Calculated properties

tetragonal As2BaBe2 (I4/mmm, #139), with the lattice vectors of BaBe2P2 by DFT (LDA) -> density of states within about 0.2 eV of the Fermi energy 0.068 states/eV per atom
orthorhombic Fe6InPb5 (Imm2, #44) by SOGGA11 -> density of states within about 0.4 eV of the Fermi energy 0.880 states/eV per atom, spin polarization ratio near the Fermi energy -30.40 %, largest local spin magnetic moment μ_spin 2.234 μ_B, mixing energy relative to FeIn and FePb in the P6/mmm structure -16.69 meV/atom
tetragonal ordered Hf0.5Zr1.5Pd (P4mm, #99) by PET-OMAD-S (machine-learned potential) -> C44 69.68 GPa, ν (Hill average) 0.363, vL (polycrystal) 4.272 km s⁻¹, shear sound speed (polycrystalline) 1.983 km s⁻¹, elastic Debye temperature θD 247.9 K
SrAl2S4 (I422), +1.6% biaxial strain in the (110) plane by r2SCAN+D3(BJ) -> ΔE vs. the undeformed cell 3.803 meV/atom, mean in-plane stress σ∥ (positive = tensile) 1.611 GPa
orthorhombic PtS4Sn (Imma, #74) by DFT-PBEsol -> theoretical E_gap 0.7 eV
orthorhombic IrSn (Cmcm, #63) by HISS -> volume 19 Å3/atom [lab value: IrSn (P63/mmc): volume = 19.05 Å³/atom (diffraction)]
trigonal Ga3NPSb (P3m1, #156), under 2 GPa by MACE-MPA-0 (machine-learned potential) (remark: without LO-TO splitting) -> highest-frequency Γ mode without LO–TO splitting 460 1/cm
tetragonal Nb2W3Zr (P4/mmm, #123), with the lattice vectors of MoNb2W3 by DFT (r2SCAN) -> density of states within about 0.2 eV of the Fermi energy 0.909 states/eV per atom
orthorhombic MgSe4Sr (I222, #23) by MACE-MPA-0 (machine-learned potential) -> bulk elastic modulus 37 GPa
triclinic AlBr2I (P-1, #2), under 2 GPa by DFT (LDA) (remark: without LO-TO splitting) -> highest-frequency Γ mode without LO–TO splitting 432 1/cm
rhombohedral ordered Ga0.5Al0.5As0.25Sb0.75 (R3m, #160) by r2SCAN+SOC -> volume 28 Å3/atom
tetragonal AuMg4 (I4/mmm, #139) by HSEsol (remark: doubtful: it relaxed to a cell whose proportions differ from the given one's by over 8%; without LO-TO splitting) -> highest-frequency Γ mode without LO–TO splitting 293 1/cm